When Bi1 Sb5 Te9 (Cm) is calculated with r2SCAN+D3(BJ) (remark: doubtful), the mean electron mass is 0.12 electron masses.
When a (110) slab of cubic boron nitride (7.6 Å film) is calculated with HSE06, the electron affinity is 3.62 eV. In experiments on BN (cubic, F-43m), the electron affinity is -0.3 eV.
When a (010) slab of Mo2 Ta1 W1 (Cmm2) (11.4 Å film) is calculated with PBE, the work function is 4.61 eV.
We ran PBE+D3(BJ) on cubic boron arsenide (F-43m) and found that its theoretical smallest direct gap is 3.420 eV. In experiments on BAs (F-43m), the smallest direct gap is 4.12 eV (zinc blende, 300 K, spectroscopic ellipsometry).
We ran PBE+D3(BJ) on a sheet of HfZr2SnS8 (Cm) (1 layer) and found that its energy of formation is -1.27 eV per atom.
When a neutral Sb vacancy in Ga4SbAs3 (P-43m) (32-atom cell) is calculated with WC (remark: doubtful), the net spin moment of the cell is 0.242 μB and the largest spin moment on one atom is 0.028 μB.
We ran PET-MAD-S 1.6 (machine-learned potential) on a (100) slab of Ag1 Cu2 Sn1 (Pmmn) (4.4 Å film) and found that its surface energy is 0.90 J/m².
We ran PBEsol on the (001) surface of delta′-Ti2N (I41/amd) (8.8 Å film) and found that its mean distance to the nearest neighbour is 2.045 Å, its distance between the film's outermost nuclei is 6.835 Å and its shortest distance between two atoms is 2.018 Å.